Computed values

| compound | symmetry | system | method | remark | result | expt. |
|---|---|---|---|---|---|---|
| HfO₂ | Pmn2₁ | - | PET-OMat-S+D3(BJ) (machine-learned potential) | - | volume 11.1 Å³ per atom | HfO2 (P21/c): volume = 11.53 Å³/atom (diffraction) |
| Mg4CdTe5 | I-4m2 | - | GGA-PBEsol | - | elastic constant C13 32.41 GPa; elastic constant C33 46.03 GPa; elastic constant C44 16.88 GPa; Poisson's ratio (Hill average) 0.354; longitudinal speed of sound in a polycrystal 3.574 km/s; transverse speed of sound in a polycrystal 1.700 km/s | - |
| TaMoS₃Te | P3m1 | +2% equibiaxial strain in (0001), other strain components zero | LDA | - | density of states within about 0.2 eV of the Fermi level 0.623 states/eV per atom; largest spin moment on one atom 0.000 μB | - |
| BaAl₂SnO₆ | R3̄ | - | MACE-MPA-0 (machine-learned potential) | - | bulk modulus 112 GPa | - |
| Ir₅Ni | P4/mmm | -1% isotropic strain within the (110) plane | r²SCAN | without LO-TO splitting | highest zone-center phonon frequency 265 cm⁻¹ | - |
| Sc4Ag4AlGa3 | Imm2 | - | GGA-PBEsol | - | volume 18.0 Å³ per atom | - |
| K₃VO₄ | I4̄2m | +2% equibiaxial strain in (001), other strain components zero | LDA | - | energy relative to the unstrained cell 4.574 meV/atom; mean in-plane stress, positive in tension 1.864 GPa | - |
| ScZr₂ZnN | P4/mmm | - | HSE | - | bulk modulus 140 GPa | - |
| Ga₃AlN₄ | R3m | uniaxial [112̄0] strain of -0.8% | HSE | - | mean transverse strain 0.195 % | - |
| Hf₃TiRh₂ | P4mm | - | PET-OMat-S (machine-learned potential) | - | volume 18.0 Å³ per atom | - |
| Sr2As2O2S3 | C2/m | - | HSE | - | volume 20.4 Å³ per atom | - |
| Mg₃Zn₂Se₅ | R3̄m | - | GGA-PBEsol | - | formation energy -0.90 eV per atom | - |
| Ca₄Ag | I4/m | - | HSE | - | lowest optical phonon at the zone centre (negative if imaginary) 68.50 cm⁻¹ | - |
| Al2NP | P3m1 | +1% biaxial strain in the (0001) plane | BLYP | - | volume 16.3 Å³ per atom | - |
| HfW2VC4 | P4/mmm | - | GGA-PBEsol | - | volume 10.3 Å³ per atom | - |
| Ba2NF | R-3m | at 6 GPa | HSE | - | calculated smallest direct gap 1.673 eV | - |
| CsLiCdSe₂ | I4̄m2 | - | r²SCAN | doubtful: two programs disagree under PBEsol | highest zone-centre vibration of the computed cell 328.6 cm⁻¹ | - |
| Ti₂InC MAX phase | - | - | GGA-PBEsol | - | lowest optical phonon at the zone centre (negative if imaginary) 67.45 cm⁻¹ | - |
| SrIr₂O₆ | P3̄1m | +5.4% shear deformation between [112̄0] and [11̄00] | GGA-PBEsol | doubtful: the cells may be in different spin or electronic states, so their differences needn't come from the stated change; without LO-TO splitting | highest zone-center phonon frequency 655 cm⁻¹ | - |
| Sc₄Al₃Ga | Cm | - | PET-OMat-S (machine-learned potential) | - | volume 20.1 Å³ per atom | - |
| Sr2CuSn3 | Cm | - | GGA-PBEsol | - | volume 26.7 Å³ per atom | - |
| Na2CdSnTe4 | I-4 | - | r²SCAN | - | mean electron effective mass 0.29 electron masses | - |
| VMo | Pm-3m | - | BEEF-vdW | - | bulk modulus 222 GPa | - |
| Y₂CoNiIn₄ | Amm2 | - | HSE | - | volume 20.5 Å³ per atom | - |